{"compound": "GdPt3Si", "space_group": "#99", "method": "Meep, on r2SCAN+rVV10", "ER of the wire-grid polarizer (WGP) at 193 nm [dB]": 19.4, "pass-axis transmittance of the wire grid at 193 nm [%]": 27}
{"compound": "Bi4Ga2S9", "space_group": "#165", "system": "(01-11) face", "method": "r2SCAN+rVV10", "E_surf [J/m2]": 0.28}
{"compound": "D022 NbAl3", "method": "r2SCAN, Reuss's bound at 300 K", "Reuss bulk modulus KR at room temperature (r2SCAN) [GPa]": 131.7}
{"compound": "Y2CuAl3", "space_group": "R-3m", "system": "spin-orbit: if heavy", "method": "isotropic Eliashberg theory in r2SCAN", "isotropic Migdal–Eliashberg critical temperature [K]": 0.2}
{"compound": "Ni3RhSi4", "space_group": "#11", "system": "(110) face, no spin", "method": "r²SCAN", "work function Φ [eV]": 4.68}
{"compound": "AgCd2GaS4", "space_group": "#31", "method": "Boltzmann equation in the hybrid HSE06", "coherence (tunnelling) conductivity normalised to total κL at room temperature (HSE06 + BTE) [%]": 3.85, "HSE06 Boltzmann-transport lattice thermal conductivity anisotropy (highest/lowest direction) at room temperature": 1.09, "lowest directional lattice thermal conductivity at room temperature from the Boltzmann transport equation with HSE06 [W/(m K)]": 2.51, "mean relative phonon linewidth at room temperature (HSE06) [%]": 2.1, "average lattice thermal conductivity at room temperature from the Boltzmann transport equation (HSE06) [W/(m K)]": 2.65}
{"compound": "AuTl2Sn3", "space_group": "Cm", "method": "r²SCAN", "ρ_calc [g/cc]": 9.50, "energy relative to competing phases [meV atom⁻¹]": 45, "E_coh [eV/atom]": 2.90, "D(EF) [per eV per atom]": 0.35}
{"compound": "CdZnSeS", "space_group": "#160", "method": "r²SCAN", "r2SCAN high-frequency relative permittivity": 5.98}
{"compound": "Ag2MnGeS4", "space_group": "#82", "system": "(101) face", "method": "r²SCAN", "remark": "may be polar", "E_surf [J/m2]": 0.49}
{"compound": "Zr4GaN2", "space_group": "#63", "method": "phonons alone in r2SCAN, at 300 K", "mean free path of conduction electrons at room temperature with the r2SCAN meta-GGA [nm]": 6.2}
{"compound": "Y2Ir2O7", "space_group": "Fd-3m", "method": "r2SCAN, with independent particles", "extinction coefficient k of the film at 193 nm": 1.04, "refractive index n of the film at 193 nm": 2.42, "layer thickness d (OD = 3, λ = 193 nm) [nm]": 99}
{"compound": "RbBiTe2", "space_group": "#166", "method": "r2SCAN+rVV10", "r2SCAN phonon thermal conductivity in the a direction at room temperature from Boltzmann transport theory [W/(m K)]": 1.71, "lattice thermal conductivity along the b axis at room temperature (BTE, r2SCAN) [W/(m K)]": 1.71, "κL,c(300 K) from DFT (r2SCAN) + phonon BTE [W/(m K)]": 1.45, "Λ50 at room temperature (phonon BTE, r2SCAN) [nm]": 9.4, "κL (avg., isotopically pure, 300 K, r2SCAN-BTE) [W/(m K)]": 1.63, "fractional four-phonon contribution to the inverse lifetime of heat-carrying phonons at room temperature from Boltzmann transport theory at the r2SCAN level [%]": 11.9}
{"compound": "MgZn2Se3", "space_group": "#36", "system": "temperature: 900, bands: hse06, carriers: electrons, doping: 19", "method": "AMSET without the carriers' screening of phonons (r2SCAN's bands fitted to HSE06's, with spin-orbit coupling)", "n-type Seebeck coefficient S (10¹⁹ cm⁻³, 900 K, AMSET) [uV/K]": -219, "peak n-type thermoelectric power factor S²σ at 900 K from AMSET [μW/(cm K²)]": 4.5, "n-type PF_max at 900 K (AMSET, best axis) [μW/(cm K²)]": 4.8, "AMSET peak σS² along the most favourable axis divided by σS² along the least favourable axis at equal n-type doping and 900 K": 1.1, "peak dimensionless figure of merit for electron carriers at 900 K with an assumed phonon thermal conductivity κph": 0.32}
{"compound": "xenotime-type LuPO4", "method": "r²SCAN", "V/N [A^3/atom]": 11.5, "lab value": "volume 11.40 Å³/atom (diffraction)"}
{"compound": "Hf5Bi4", "space_group": "I4/m", "method": "r²SCAN", "ρ_calc [g/cc]": 12.12, "energy relative to competing phases [meV atom⁻¹]": 18, "E_coh [eV/atom]": 4.77, "D(EF) [per eV per atom]": 0.78}
{"compound": "KAuO2", "space_group": "#47", "system": "(010) face", "method": "r2SCAN+rVV10", "E_surf [J/m2]": 0.45}